Computed values

Q: What does PBE give for scandium niobate (ScNbO<sub>4</sub>) in P-4m2 (at 4 GPa) (remark: without LO-TO splitting)?
A: The top optical phonon is 653 cm-1.

Q: What does SevenNet-0 (machine-learned potential) give for Co<sub>3</sub>CuNi<sub>4</sub> in P2/m (remark: without LO-TO splitting)?
A: The top optical phonon is 284 cm-1.

Q: What does PBE+D3 give for AsBInSb in P3m1 (remark: without LO-TO splitting)?
A: The top optical phonon is 570 cm-1.

Task: estimate the GFN1-xTB (tight binding) result for Co<sub>3</sub>PtSi<sub>4</sub> in R3 (remark: without LO-TO splitting).
Answer: top optical phonon 391 cm-1

Q: What does PBEsol give for Co3Pt in Pm-3m (at 20 GPa) (remark: without LO-TO splitting)?
A: The top optical phonon is 273 cm-1.

Task: estimate the MACE-MPA-0 (machine-learned potential) result for HfO<sub>6</sub>PbSnSr in Pmmm (at 12 GPa) (remark: without LO-TO splitting).
Answer: top optical phonon 861 cm-1

Q: What does AM05 give for As<sub>2</sub>Ga<sub>3</sub>Sb in I-4m2 (remark: without LO-TO splitting)?
A: The top optical phonon is 247 cm-1.

Task: estimate the PBE+SOC result for indium suboxide (In<sub>2</sub>O) in Pn-3m (remark: without LO-TO splitting).
Answer: top optical phonon 264 cm-1

Q: What does PET-OMat-S (machine-learned potential) give for hexagonal nickel(II) telluride (-3% uniaxial strain along [0001]) (remark: without LO-TO splitting)?
A: The top optical phonon is 226 cm-1.

Q: What does LDA give for 1T-tantalum disulfide (-1% uniaxial strain along [1-100]) (remark: without LO-TO splitting)?
A: The top optical phonon is 385 cm-1.
Measurements on unstrained TaS2 (2H, P63/mmc) find a highest zone-centre phonon of 400 cm⁻¹ (Raman spectroscopy).

Q: What does PBEsol give for In<sub>2</sub>SiSnTi<sub>12</sub> in P-6m2 (remark: without LO-TO splitting)?
A: The top optical phonon is 281 cm-1.

Task: estimate the LDA result for Al<sub>2</sub>CuLi in Fm-3m (on the lattice of LiPdAl2) (remark: without LO-TO splitting).
Answer: top optical phonon 430 cm-1

Task: estimate the r2SCAN result for Si<sub>7</sub>Sn in Pmm2 (remark: without LO-TO splitting).
Answer: top optical phonon 503 cm-1

Q: What does r²SCAN+rVV10 give for In2NP in Pmc21 (remark: without LO-TO splitting)?
A: The top optical phonon is 528 cm-1.

Task: estimate the PBEsol result for O<sub>6</sub>ReSr<sub>2</sub>V in Fm-3m (remark: without LO-TO splitting).
Answer: top optical phonon 734 cm-1

Q: What does PBEsol give for GeTi in F-43m (on the lattice of SnGe) (remark: without LO-TO splitting)?
A: The top optical phonon is 192 cm-1.

Q: What does PBE give for 2H-germanium (+3% uniaxial strain along [11-20]) (remark: without LO-TO splitting)?
A: The top optical phonon is 271 cm-1.
Measurements on unstrained Ge (4-layer polytype, P63/mmc) find a highest zone-centre phonon of 299 cm⁻¹ (powder, Raman).

Task: estimate the PBE result for GePb in F-43m (remark: without LO-TO splitting).
Answer: top optical phonon 172 cm-1

Task: estimate the PBE result for zinc blende gallium nitride in F-43m (remark: without LO-TO splitting).
Answer: top optical phonon 513 cm-1
In experiments on GaN (F-43m), the highest zone-centre phonon is 552 cm⁻¹.

Task: estimate the MACE-MPA-0 (machine-learned potential) result for AlCu2InO4 in P-3m1 (remark: without LO-TO splitting).
Answer: top optical phonon 711 cm-1

Q: What does r2SCAN give for AsCa<sub>3</sub>I<sub>3</sub> perovskite (remark: without LO-TO splitting)?
A: The top optical phonon is 183 cm-1.

Task: estimate the PBE result for silicon carbide (SiC) in P3m1 (remark: without LO-TO splitting).
Answer: top optical phonon 908 cm-1
As measured, SiC (3C (zinc blende), F-43m) has a highest zone-centre phonon of 797.5 cm⁻¹ (292 K, FTIR reflectance).

Task: estimate the PBE result for alumina (Al<sub>2</sub>O<sub>3</sub>) in R-3 (-1.5% biaxial strain in the (0001) plane) (remark: without LO-TO splitting).
Answer: top optical phonon 736 cm-1
In the lab, unstrained Al2O3 (corundum, R-3c) shows a highest zone-centre phonon of 751 cm⁻¹ (ceramic, Raman backscattering).

Task: estimate the PBE+D3(BJ) result for tungsten disulfide (WS<sub>2</sub>) in P6<sub>3</sub>/mmc (+2% biaxial strain in the (0001) plane, other dimensions held) (remark: without LO-TO splitting).
Answer: top optical phonon 428 cm-1
Experimentally, unstrained WS2 (P63/mmc) has a highest zone-centre phonon of 438.3 cm⁻¹ (powder, 300 K, infrared reflectance).

Q: What does r2SCAN give for a sheet of Bi2SSeTe (remark: without LO-TO splitting)?
A: The top optical phonon is 229 cm-1.

Task: estimate the LDA result for KN3 in P4/mmm (remark: without LO-TO splitting).
Answer: top optical phonon 2196 cm-1
When KN3 (I4/mcm) is measured, the highest zone-centre phonon is 2030 cm⁻¹ (powder, IR spectroscopy).

Task: estimate the GFN1-xTB (tight binding) result for hcp ruthenium (-1% biaxial strain in the (0001) plane) (remark: without LO-TO splitting).
Answer: top optical phonon 198 cm-1

Q: What does PBE give for AlAs<sub>4</sub>Ga<sub>3</sub> in Amm2 (at 6 GPa) (remark: without LO-TO splitting)?
A: The top optical phonon is 384 cm-1.

Q: What does MACE-MPA-0 (machine-learned potential) give for zinc blende GeSi (remark: without LO-TO splitting)?
A: The top optical phonon is 316 cm-1.
Experiment gives Si0.5Ge0.5 (diamond-type random alloy, Fd-3m) a highest zone-centre phonon of 490 cm⁻¹ (film, 300 K, Raman scattering).

Task: estimate the PBEsol result for tungsten tetraboride (WB<sub>4</sub>) in Immm (on the lattice of CrB4) (remark: without LO-TO splitting).
Answer: top optical phonon 1111 cm-1

Q: What does EAM (force field) give for Ag<sub>2</sub>AlCu<sub>2</sub> in Immm (remark: without LO-TO splitting)?
A: The top optical phonon is 264 cm-1.

Q: What does PET-OMat-S (machine-learned potential) give for GdHgPtZn in F-43m (remark: without LO-TO splitting)?
A: The top optical phonon is 123 cm-1.